First-principles data

PET-OMAD-S (machine-learned potential) run on TaSiC2 (space group P3m1) finished: volume = 12 Å³ per atom
PET-OMat-S (machine-learned potential) run on Ge3Si3N8 (space group Imm2) finished: volume = 9 Å³ per atom
DFT (PBE) run on ZrHfCN (space group Cm, #8) finished: volume = 12 Å³ per atom
rev-vdW-DF2 run on PbCr2GeO6 (space group P4mm, #99) finished: volume = 12 Å³ per atom
SevenNet-l3i5 (machine-learned potential) run on ordered Hf0.5Zr0.5O2 (space group Pmmn, #59), under uniaxial strain of +0.8% in the [100] direction finished: volume = 12 Å³ per atom
DFT (PBEsol) run on tetragonal perovskite BTO finished: volume = 13 Å³ per atom [expt.: volume = 12.81 Å³/atom (298 K, diffraction)]
DFT (PBE) run on A-lanthana finished: volume = 17 Å³ per atom [expt.: La2O3 (Ia-3): volume = 18.62 Å³/atom (diffraction)]
DFT (PBEsol) run on Nb2TiMoO8 (space group Cm, #8) (remark: not the ground state) finished: volume = 13 Å³ per atom